Computed values

crystal & space group & system & theory & remark & result & experiment \\
\hline
ZnNiBa$_2$ & P6$_3$/mmc, hexagonal & double counting: fixed, bands: r2scan, kelvin: 600 & r²SCAN+DMFT at 600 K with a fixed double counting, paramagnetic & - & band gap of the paramagnetic state from DMFT 0.0 eV; DMFT mass renormalization 1.04; γ$_{DMFT}$ per f.u. 5.6 mJ/(mol K²); DMFT long-time local moment along one axis in the paramagnetic state, maximum over sites 0.03 Bohr magnetons; largest single-axis instantaneous local moment from dynamical mean-field theory 0.81 Bohr magnetons & - \\
Fe$_{13}$Ge$_3$ & Pm-3m, cubic & j: 0.45, double counting: fixed, bands: r2scan, kelvin: 600 & r²SCAN+DMFT at 600 K with J = 0.45 eV and a fixed double counting, paramagnetic & - & band gap of the paramagnetic state from DMFT 0.0 eV; DMFT long-time local moment along one axis in the paramagnetic state, maximum over sites 1.95 Bohr magnetons; largest single-axis instantaneous local moment from dynamical mean-field theory 2.32 Bohr magnetons & - \\
ReTaTi$_4$ & C2/m, monoclinic & j: 0.0, double counting: fixed, bands: pbesol, kelvin: 600 & PBEsol+DMFT at 600 K with J = 0 eV and a fixed double counting, paramagnetic & - & band gap of the paramagnetic state from DMFT 0.0 eV; DMFT mass renormalization 1.10; γ$_{DMFT}$ per f.u. 16.2 mJ/(mol K²); DMFT long-time local moment along one axis in the paramagnetic state, maximum over sites 0.10 Bohr magnetons; largest single-axis instantaneous local moment from dynamical mean-field theory 1.49 Bohr magnetons & - \\
Fe$_4$Mn$_3$ & I4/mmm, tetragonal & - & PBEsol+DMFT at 600 K with a fixed double counting, paramagnetic & - & band gap of the paramagnetic state from DMFT 0.0 eV; largest single-axis instantaneous local moment from dynamical mean-field theory 3.49 Bohr magnetons; DMFT long-time local moment along one axis in the paramagnetic state, maximum over sites 3.24 Bohr magnetons & - \\
Co$_4$Mn$_3$Ge & I4/mmm, tetragonal & - & r²SCAN+DMFT at 600 K with a fixed double counting, paramagnetic & - & band gap of the paramagnetic state from DMFT 0.0 eV; largest single-axis instantaneous local moment from dynamical mean-field theory 3.52 Bohr magnetons; DMFT long-time local moment along one axis in the paramagnetic state, maximum over sites 3.31 Bohr magnetons & - \\
Nb$_2$TiC$_2$ & C2/c, monoclinic & - & r²SCAN+DMFT at 600 K with a fixed double counting, paramagnetic & - & band gap of the paramagnetic state from DMFT 0.0 eV; DMFT mass renormalization 1.10; γ$_{DMFT}$ per f.u. 8.8 mJ/(mol K²); largest single-axis instantaneous local moment from dynamical mean-field theory 1.69 Bohr magnetons; DMFT long-time local moment along one axis in the paramagnetic state, maximum over sites 0.10 Bohr magnetons & - \\
orthorhombic bismuth manganese trioxide & - & double counting: following, bands: pbesol, kelvin: 600 & PBEsol+DMFT at 600 K, paramagnetic & - & band gap of the paramagnetic state from DMFT 0.0 eV; DMFT long-time local moment along one axis in the paramagnetic state, maximum over sites 3.89 Bohr magnetons; largest single-axis instantaneous local moment from dynamical mean-field theory 4.01 Bohr magnetons & BiMnO3 (monoclinic distorted perovskite, C2/c): band gap = 0.9 eV (powder, soft X-ray emission and absorption) \\
Sn$_2$CuCoZr$_2$ & P3m1, trigonal & - & PBEsol+DMFT at 600 K with a fixed double counting, paramagnetic & - & band gap of the paramagnetic state from DMFT 0.0 eV; DMFT mass renormalization 1.20; γ$_{DMFT}$ per f.u. 2.2 mJ/(mol K²); equal-time local moment from DMFT 1.433 Bohr magnetons; long-time μ$_{loc}$ (DMFT) 0.08 Bohr magnetons & - \\
AlGa$_2$Mn$_3$ & Cmmm, orthorhombic & - & PBEsol+DMFT at 600 K with a fixed double counting, paramagnetic & - & band gap of the paramagnetic state from DMFT 0.0 eV; largest single-axis instantaneous local moment from dynamical mean-field theory 3.19 Bohr magnetons; DMFT long-time local moment along one axis in the paramagnetic state, maximum over sites 2.90 Bohr magnetons & - \\
Heusler SnMnNi$_2$ & Fm-3m, cubic & - & PBEsol+DMFT at 600 K with a fixed double counting, paramagnetic & - & band gap of the paramagnetic state from DMFT 0.0 eV; largest single-axis instantaneous local moment from dynamical mean-field theory 3.73 Bohr magnetons; DMFT long-time local moment along one axis in the paramagnetic state, maximum over sites 3.60 Bohr magnetons & - \\
RhCr$_3$N & Pm-3m, cubic & - & PBEsol+DMFT at 600 K with a fixed double counting, paramagnetic & - & band gap of the paramagnetic state from DMFT 0.0 eV; DMFT mass renormalization 2.75; γ$_{DMFT}$ per f.u. 54.4 mJ/(mol K²); largest single-axis instantaneous local moment from dynamical mean-field theory 2.56 Bohr magnetons; DMFT long-time local moment along one axis in the paramagnetic state, maximum over sites 1.50 Bohr magnetons & - \\
V4AlC3 MAX phase & P63/mmc & - & PBEsol+DMFT at 600 K with a fixed double counting, paramagnetic & - & band gap of the paramagnetic state from DMFT 0.0 eV; DMFT mass renormalization 1.21; γ$_{DMFT}$ per f.u. 8.2 mJ/(mol K²); equal-time local moment from DMFT 1.774 Bohr magnetons; long-time μ$_{loc}$ (DMFT) 0.11 Bohr magnetons & - \\
CuTiZr & I4mm, tetragonal & - & PBEsol+DMFT at 600 K with a fixed double counting, paramagnetic & - & band gap of the paramagnetic state from DMFT 0.0 eV; DMFT mass renormalization 1.09; γ$_{DMFT}$ per f.u. 4.2 mJ/(mol K²); largest single-axis instantaneous local moment from dynamical mean-field theory 1.65 Bohr magnetons; DMFT long-time local moment along one axis in the paramagnetic state, maximum over sites 0.10 Bohr magnetons & - \\
Co$_6$Mn$_5$Si & Immm, orthorhombic & - & PBEsol+DMFT at 600 K with a fixed double counting, paramagnetic & - & band gap of the paramagnetic state from DMFT 0.0 eV; largest single-axis instantaneous local moment from dynamical mean-field theory 3.53 Bohr magnetons; long-time μ$_{loc}$ (DMFT) 3.32 Bohr magnetons & - \\
In$_2$CuPd$_3$Mn$_2$ & R3m, rhombohedral & - & PBEsol+DMFT at 600 K with a fixed double counting, paramagnetic & - & band gap of the paramagnetic state from DMFT 0.0 eV; largest single-axis instantaneous local moment from dynamical mean-field theory 4.06 Bohr magnetons; DMFT long-time local moment along one axis in the paramagnetic state, maximum over sites 3.97 Bohr magnetons & - \\
VFe$_2$Si & Fm-3m, cubic & - & PBEsol+DMFT at 600 K with a fixed double counting, paramagnetic & - & band gap of the paramagnetic state from DMFT 0.0 eV; DMFT mass renormalization 1.86; γ$_{DMFT}$ per f.u. 24.0 mJ/(mol K²); largest single-axis instantaneous local moment from dynamical mean-field theory 1.76 Bohr magnetons; DMFT long-time local moment along one axis in the paramagnetic state, maximum over sites 0.59 Bohr magnetons & - \\
Al$_4$Cr & Im-3m, cubic & double counting: fixed, kelvin: 600 & PBEsol+DMFT at 600 K with a fixed double counting, paramagnetic & - & band gap of the paramagnetic state from DMFT 0.0 eV; DMFT mass renormalization 1.19; γ$_{DMFT}$ per f.u. 0.4 mJ/(mol K²); DMFT long-time local moment along one axis in the paramagnetic state, maximum over sites 0.10 Bohr magnetons; largest single-axis instantaneous local moment from dynamical mean-field theory 1.90 Bohr magnetons & - \\
OsMn & P-6m2, hexagonal & j: 0.9, double counting: fixed, bands: r2scan, kelvin: 600 & r²SCAN+DMFT at 600 K with J = 0.9 eV and a fixed double counting, paramagnetic & - & band gap of the paramagnetic state from DMFT 0.0 eV; DMFT long-time local moment along one axis in the paramagnetic state, maximum over sites 1.44 Bohr magnetons; largest single-axis instantaneous local moment from dynamical mean-field theory 2.62 Bohr magnetons & - \\
Co$_8$GeSi$_2$ & Immm, orthorhombic & j: 0.3, double counting: fixed, bands: pbesol, kelvin: 600 & PBEsol+DMFT at 600 K with J = 0.3 eV and a fixed double counting, paramagnetic & - & band gap of the paramagnetic state from DMFT 0.0 eV; DMFT mass renormalization 1.74; γ$_{DMFT}$ per f.u. 132.4 mJ/(mol K²); DMFT long-time local moment along one axis in the paramagnetic state, maximum over sites 0.68 Bohr magnetons; largest single-axis instantaneous local moment from dynamical mean-field theory 1.42 Bohr magnetons & - \\
Ti5GaSb3 & P63/mcm & - & r²SCAN+DMFT at 600 K with a fixed double counting, paramagnetic & - & band gap of the paramagnetic state from DMFT 0.0 eV; DMFT mass renormalization 1.20; γ$_{DMFT}$ per f.u. 9.7 mJ/(mol K²); largest single-axis instantaneous local moment from dynamical mean-field theory 1.63 Bohr magnetons; DMFT long-time local moment along one axis in the paramagnetic state, maximum over sites 0.10 Bohr magnetons & - \\
Na2CoSe2 & Ibam & double counting: following, kelvin: 600 & r²SCAN+DMFT at 600 K, paramagnetic & - & band gap of the paramagnetic state from DMFT 3.0 eV; DMFT long-time local moment along one axis in the paramagnetic state, maximum over sites 2.79 Bohr magnetons; largest single-axis instantaneous local moment from dynamical mean-field theory 2.83 Bohr magnetons & - \\
FeNi5P & P4/mmm & - & PBEsol+DMFT at 600 K with a fixed double counting, paramagnetic & - & band gap of the paramagnetic state from DMFT 0.0 eV; largest single-axis instantaneous local moment from dynamical mean-field theory 2.91 Bohr magnetons; DMFT long-time local moment along one axis in the paramagnetic state, maximum over sites 2.74 Bohr magnetons & - \\
MnTiSb & P4/nmm, tetragonal & - & PBEsol+DMFT at 600 K with a fixed double counting, paramagnetic & - & band gap of the paramagnetic state from DMFT 0.0 eV; largest single-axis instantaneous local moment from dynamical mean-field theory 3.06 Bohr magnetons; DMFT long-time local moment along one axis in the paramagnetic state, maximum over sites 2.58 Bohr magnetons & - \\
Sn$_7$Fe$_3$ & Im-3m, cubic & - & r²SCAN+DMFT at 600 K with a fixed double counting, paramagnetic & - & band gap of the paramagnetic state from DMFT 0.0 eV; largest single-axis instantaneous local moment from dynamical mean-field theory 1.96 Bohr magnetons; long-time μ$_{loc}$ (DMFT) 0.90 Bohr magnetons & - \\
FeTiGe & P-62m, hexagonal & - & PBEsol+DMFT at 600 K with a fixed double counting, paramagnetic & - & band gap of the paramagnetic state from DMFT 0.0 eV; DMFT mass renormalization 2.52; γ$_{DMFT}$ per f.u. 21.9 mJ/(mol K²); largest single-axis instantaneous local moment from dynamical mean-field theory 1.96 Bohr magnetons; DMFT long-time local moment along one axis in the paramagnetic state, maximum over sites 1.00 Bohr magnetons & - \\
Ga$_{16}$Co$_3$Sm$_4$ & P4/mmm, tetragonal & - & PBEsol+DMFT at 600 K with a fixed double counting, paramagnetic & 4f levels left out; 4f moments left out & band gap of the paramagnetic state from DMFT 0.0 eV; DMFT mass renormalization 1.12; γ$_{DMFT}$ per f.u. 11.1 mJ/(mol K²); largest single-axis instantaneous local moment from dynamical mean-field theory 1.39 Bohr magnetons; DMFT long-time local moment along one axis in the paramagnetic state, maximum over sites 0.08 Bohr magnetons & - \\
Mo$_2$CaO$_4$ & Fd-3m, cubic & u: 4.2, double counting: following, bands: r2scan, kelvin: 600 & r²SCAN+DMFT at 600 K with U = 4.2 eV, paramagnetic & - & band gap of the paramagnetic state from DMFT 1.52 eV; DMFT long-time local moment along one axis in the paramagnetic state, maximum over sites 2.73 Bohr magnetons; largest single-axis instantaneous local moment from dynamical mean-field theory 2.89 Bohr magnetons & - \\
InRu$_3$V$_2$ & P-3m1, trigonal & double counting: fixed, bands: pbesol, kelvin: 600 & PBEsol+DMFT at 600 K with a fixed double counting, paramagnetic & - & band gap of the paramagnetic state from DMFT 0.0 eV; DMFT mass renormalization 1.33; γ$_{DMFT}$ per f.u. 19.4 mJ/(mol K²); DMFT long-time local moment along one axis in the paramagnetic state, maximum over sites 0.36 Bohr magnetons; largest single-axis instantaneous local moment from dynamical mean-field theory 1.84 Bohr magnetons & - \\
Al$_2$Fe$_3$Th & Cmmm, orthorhombic & - & r²SCAN+DMFT at 600 K with a fixed double counting, paramagnetic & - & band gap of the paramagnetic state from DMFT 0.0 eV; largest single-axis instantaneous local moment from dynamical mean-field theory 2.12 Bohr magnetons; long-time μ$_{loc}$ (DMFT) 1.33 Bohr magnetons & - \\
γ-trititanium pentaoxide & - & - & r²SCAN+DMFT at 600 K with a fixed double counting, paramagnetic & - & band gap of the paramagnetic state from DMFT 0.0 eV; equal-time local moment from DMFT 1.284 Bohr magnetons; long-time μ$_{loc}$ (DMFT) 0.33 Bohr magnetons & Ti3O5 (C2/m): band gap = 0.14 eV \\
C14 Mn$_2$Ta & - & - & PBEsol+DMFT at 600 K with a fixed double counting, paramagnetic & - & band gap of the paramagnetic state from DMFT 0.0 eV; DMFT mass renormalization 1.95; γ$_{DMFT}$ per f.u. 29.8 mJ/(mol K²); largest single-axis instantaneous local moment from dynamical mean-field theory 2.32 Bohr magnetons; long-time μ$_{loc}$ (DMFT) 1.10 Bohr magnetons & - \\
Ni$_4$Ti$_3$As$_4$ & Pm, monoclinic & - & r²SCAN+DMFT at 600 K with a fixed double counting, paramagnetic & - & band gap of the paramagnetic state from DMFT 0.0 eV; DMFT mass renormalization 1.22; largest single-axis instantaneous local moment from dynamical mean-field theory 1.58 Bohr magnetons; DMFT long-time local moment along one axis in the paramagnetic state, maximum over sites 0.09 Bohr magnetons & - \\